LDA predicts that ordered WS0.5Se1.5 [P3m1] has an E_form of -0.70 eV per atom.

PBEsol predicts that Ag2PbAsI [P3m1] ((0001)-plane biaxial strain: -0.75%) has a mean atomic volume of 26.6 Å^3/atom.

PBE+D3(BJ) gives ZrPtS4 [P2/m] (+1.5% uniaxial strain along [010]) a unit-cell parameter a of 5.578 angstrom, a b of 3.662 angstrom, a unit-cell parameter c of 5.808 angstrom, a calculated density of 5.811 g/cm3, a mean NN distance of 2.454 angstrom and a min. Zr–1NN distance of 2.541 angstrom.

GW (G0W0@LDA) predicts that ordered CdS0.5Se0.5 [P3m1] (+3% axial strain in the [0001] direction) has a computed E_gap of 1.04 eV.

r2SCAN gives AlB5P6 [P-62m] (remark: doubtful) an electronic density of states near the Fermi level (within about 0.4 eV) of 0.046 states/eV per atom.

PBE gives TmCr4C [P6/mmm] a mean atomic volume of 12.9 Å^3/atom.

LDA gives Ti2Pd3AlBr2 [I-4m2] (at the lattice parameters of Ti2Pd3AlI2) an electronic density of states near the Fermi level (within about 0.2 eV) of 0.983 states/eV per atom, a DOS spin polarization near E_F of 0.78 % and a largest local spin magnetic moment μ_spin of 0.040 μ_B.

PBEsol gives Co2AgCu2 [C2/m] (-2% axial strain in the [001] direction) an electronic density of states near the Fermi level (within about 0.2 eV) of 0.972 states/eV per atom, a DOS spin polarization near E_F of -67.60 %, a largest local spin magnetic moment μ_spin of 1.617 μ_B, an E_strained − E_unstrained of 1.126 meV per atom and a uniaxial tensile stress (negative in compression) of -1.210 GPa.

HSE06 predicts that PbSiC2 [P3m1] has a computed E_gap of 1.20 eV.

r2SCAN gives Ti3CoSi8 [Pm-3m] an electronic density of states near the Fermi level (within about 0.4 eV) of 0.615 states/eV per atom.

PBEsol predicts that Ga2AsBi [P-4m2] (at the lattice parameters of Ga2AsSb) has a compression modulus of 66 GPa.

vdW-DF-cx gives ordered Hf0.5Zr1.5Cu [P2/m] an E_form of -0.14 eV per atom.

PBE predicts that TiSiC2 [P3m1] (-1% axial strain in the [0001] direction) has an average transverse strain of 0.243 %.

MACE-MPA-0 (machine-learned potential) gives HfSnS4 [Cmmm] ((001)-plane biaxial strain: -0.75%) an E_strained − E_unstrained of 0.796 meV per atom and a mean in-plane stress (negative in compression) of -0.743 GPa.

PBEsol predicts that GaAlN2 [Pmn21] (at 2 GPa) has a lowest zone-center optical phonon frequency (negative if imaginary) of 156.1 cm-1, a mean electronic dielectric constant ε_∞ of 5.097 and an orientationally averaged refractive index in the long-wavelength limit of 2.258. Measurements on Al0.5Ga0.5N (alloy, P63mc) find an electronic permittivity of 4.4 (film, in the basal plane, infrared ellipsometry).

PBEsol gives TiZn2 [Fd-3m] (remark: without LO-TO splitting) an ω_max(Γ) of 333 cm-1.